Simulation summary

Formula & Symmetry & Case & Method & Result & observed \\
\hline
HfWS$_2$Se$_2$ & P3m1, trigonal & neutral missing Se atom (v$_{\mathrm{Se}}$) (next to 3 Hf), 24-atom simulation cell & rev-vdW-DF2 & average DOS within approximately ±0.4 eV of the Fermi level 0.242 states/eV per atom & - \\
β-iron monoboride & - & (001) slab, slab thickness = 8.0 Å & SevenNet-0 (machine-learned potential) & specific surface energy 2.39 J/m^2 & - \\
rock salt aluminium nitride & - & (001) slab, slab thickness = 12.2 Å & DFT-LDA & calculated direct band gap 3.802 eV & AlN (F-43m): smallest direct gap = 5.93 eV (film, spectroscopic ellipsometry) \\
ScNb$_2$VB$_4$ & Amm2, orthorhombic & - & DFT (PBE) & Debye temperature from elastic constants 782.7 K & - \\